HSE03 gives FeIr₄ intermetallic (space group #166) a calculated E_g of 0.00 eV.

r²SCAN predicts that Ge1 Hf2 N1 (space group #194) (+2.4% biaxial strain parallel to (0001), zero out-of-plane strain) (remark: without LO-TO splitting) has a top zone-centre optical mode of 479 cm-1.

DSH gives Br1 Cs2 I1 Na2 O1 (space group #107) a calculated smallest valence-to-conduction band gap at the same k-point of 4.642 eV.

LAK predicts that the cadmium manganese tin oxide CdMn₂SnO₆ (space group #146) has a highest spin moment of any atom of 4.446 μB.

Measurements on AgIn2 (I4/mcm) find a volume of 22.17 Å³/atom (diffraction). r²SCAN predicts that AgIn₂ intermetallic (space group #123) has a volume of 22.9 Å³ per atom.

PBEsol gives yttrium digermanate (space group #11) a highest Gamma-point phonon wavenumber of the calculated cell of 855.1 cm-1.

SevenNet-0+D3(BJ) (machine-learned potential) predicts that Cs6AgAuO2 (space group P-6m2) has a bulk modulus B_0 of 14 GPa.

GFN1-xTB (tight binding) predicts that Al4 N1 P3 (space group #160) has a Hill-averaged shear modulus G_H of 34.72 GPa, an E_Hill of 89.84 GPa, an elastic stiffness c11 of 126.0 GPa, an elastic stiffness c12 of 52.68 GPa, an elastic stiffness c13 of 39.86 GPa and an elastic stiffness c33 of 137.2 GPa.

vdW-DF2 predicts that PtCuAl2 (space group P-6m2) has an electronic density of states near the Fermi level (within about 0.2 eV) of 0.327 states/eV per atom.

r²SCAN gives NbNi (space group P4/mmm) (on the lattice of VNi) an electronic density of states near the Fermi level (within about 0.2 eV) of 0.595 states/eV per atom, a ⟨v_F⟩ of 5.893 10⁵ m/s and a highest spin moment of any atom of 0.000 μB.

r²SCAN gives the lithium indium aluminum chloride LiIn₂AlCl₆ (space group #225) a volume of 23.2 Å³ per atom.

r²SCAN gives In₃PtSn₈ intermetallic (space group #221) an enthalpy of formation of 0.03 eV per atom.